Computed values

Task: estimate the DFT-PBEsol result for C1 Hf6 N3 in #6 (+1.5% biaxial strain in the (100) plane).
Answer: volume 14.1 Å³ per atom

Q: What does SevenNet-l3i5 (machine-learned potential) give for O9 Pb2 Sn1 Zr3 in #123?
A: The volume is 14.9 Å³ per atom.

Task: estimate the DFT-PBEsol result for ordered Cd0.5Zn0.5O in #187.
Answer: volume 13.6 Å³ per atom

Q: What does PET-OMAD-S (machine-learned potential) give for N2 Nb1 Ti1 in #123 (-0.8% biaxial strain in the (001) plane)?
A: The volume is 9.8 Å³ per atom.

Q: What does rev-vdW-DF2 give for Nb1 Se2 Te2 W1 in #156?
A: The volume is 23.7 Å³ per atom.

Task: estimate the MACE-MPA-0 (machine-learned potential) result for Al2 O6 Pb1 Zr1 in #155.
Answer: volume 10.9 Å³ per atom

Task: estimate the PET-MAD-S 1.6 (machine-learned potential) result for Al1 Cu3 In2 O6 in #12.
Answer: volume 12.3 Å³ per atom

Task: estimate the DFT-PBEsol result for O5 Sn1 W1 in #8 (at 2.5 GPa).
Answer: volume 12.5 Å³ per atom

Q: What does DFT-PBE give for zinc-blende GaP in F-43m?
A: The volume is 21.0 Å³ per atom.
Experiment gives it a volume of 20.24 Å³/atom (diffraction).

Task: estimate the DFT-PBE result for N1 Ta1 in #194 (-0.5% biaxial strain in the (11-20) plane).
Answer: volume 10.7 Å³ per atom
In the lab, unstrained N1 Ta1 (P63/mmc) shows a volume of 9.89 Å³/atom (diffraction).

Task: estimate the DFT (LDA) result for Ge1 Mn1 O3 in #148.
Answer: volume 12.2 Å³ per atom
In the lab, Ge1 Mn1 O3 (Pbca) shows a volume of 12.20 Å³/atom (diffraction).

Task: estimate the DFT-PBE result for ordered InAs0.75Sb0.25 in #38 (-4.5% biaxial strain in the (001) plane).
Answer: volume 29.7 Å³ per atom

Task: estimate the PBE+D3(BJ) result for Se8 Sn3 Ti1 in #164.
Answer: volume 24.4 Å³ per atom

Q: What does PET-MAD-S 1.6 (machine-learned potential) give for Co3S4 in Fd-3m (-0.75% biaxial strain in the (110) plane)?
A: The volume is 14.0 Å³ per atom.
In the lab, unstrained Co3S4 (Fd-3m) shows a volume of 14.84 Å³/atom (diffraction).

Task: estimate the PBE+D3(BJ) result for Mo2 Re1 S8 Ti1 in #156 (+2% biaxial strain in the (0001) plane).
Answer: volume 18.0 Å³ per atom

Q: What does DFT-PBE give for Bi1 Ge1 In1 Te4 in #119?
A: The volume is 32.7 Å³ per atom.